Co3As2O6 (space group Pbam, No. 55) by r2SCAN+U -> shear modulus G 17 GPa, E 46 GPa
diniobium pentoxide (space group P21/c, No. 14) by DFT-r2SCAN -> cell volume per atom 13.1 Å³ per atom [experiment: Nb2O5 (C2/c): volume = 11.91 Å³/atom (diffraction)]
NaGdGe28Se6S24 (space group P-1, No. 2) by DFT-HSE06 -> calculated bandgap 1.68 eV
Pm2Cd3F12 (space group P-3), (01-11) surface by r2SCAN+rVV10 -> surface energy σ 0.93 J/m2
LiAsTeO6 (space group P-31c, No. 163) by r2SCAN+rVV10 -> cell volume per atom 10.9 Å³ per atom
LiNdS2 (space group R-3m) by r2SCAN+rVV10 -> shear modulus G 27 GPa, E 69 GPa
VNi12CuZn2 (space group I4/mmm, No. 139), (111) slab by DFT-r2SCAN (remark: on (111), next to Ni and V) -> N2 dissociation barrier starting from the gas-phase molecule at the r2SCAN level 0.30 eV, r2SCAN activation energy for dissociation of adsorbed N2 0.96 eV, r2SCAN transition-state energy for N2 dissociation 0.30 eV, DFT-r2SCAN energy of side-by-side N2 dissociation products -1.68 eV
Li7Sr4CuSi4O16 (space group P-4) by DFT-HSE06 -> calculated Eg^SOC 4.24 eV
Rh4PdCu4Zn7Ge2 (space group P4/mmm, No. 123) by r2SCAN+rVV10 -> K0 169 GPa
PbSn2(SO4)2(SeO4)4 (space group P-1, No. 2) by r2SCAN+rVV10 -> formation energy -1.03 eV atom⁻¹
AgMnSn6O16 (space group Pmmm, No. 47) by DFT-r2SCAN (remark: the magnetic order is undecided) -> highest magnetic moment on any atom 2.60 Bohr magnetons, magnetization 0.13 T, absolute spin polarisation at the Fermi level 18 %, energy change from FM to the most stable non-FM ordering 0.0 meV per magnetic atom
KTh2O2 (space group I4/mmm, No. 139) by r2SCAN+rVV10 -> shear modulus G 15 GPa, E 37 GPa
Mo2Ni3Ge (space group P63/mmc) by DFT-r2SCAN -> shear modulus G 125 GPa, E 322 GPa
GdY17Ga6O36 (space group P1, No. 1), (11-1) slab by DFT-r2SCAN -> surface energy σ 1.12 J/m2
Ta6V2Os8Ir8Zn8H (space group P1), no spin by DFT-r2SCAN -> calculated bandgap 0.00 eV
Mg35Mn4GeO40 (space group Cm) by r2SCAN+U -> cell volume per atom 9.6 Å³ per atom
GaHfO3 (space group P-31m) by DFT-r2SCAN -> K0 122 GPa
Co12Zn3InN3 (space group R3m, No. 160) by DFT-r2SCAN -> net spin moment 0.82 μB/atom
Ta3NbSi2 (space group Cmmm, No. 65), (100) slab by DFT-PBEsol -> surface energy σ 2.85 J/m2
MgNi4As2 (space group P42/mnm), (110) surface, no spin by DFT-r2SCAN -> surface energy σ 1.27 J/m2
Sc2AlSi2 (space group P4/mbm, No. 127) by DFT-r2SCAN -> formation energy -0.74 eV atom⁻¹
HgIr2Se4 (space group Fd-3m, No. 227), (111) slab by DFT-r2SCAN -> ionization potential 4.83 eV
HfN (space group P63/mmc) by DFT-r2SCAN -> K0 274 GPa [experiment: HfN (Fm-3m): bulk modulus = 260 GPa]
VNiP (space group Pnma, No. 62) by DFT-r2SCAN -> shear modulus G 106 GPa, E 267 GPa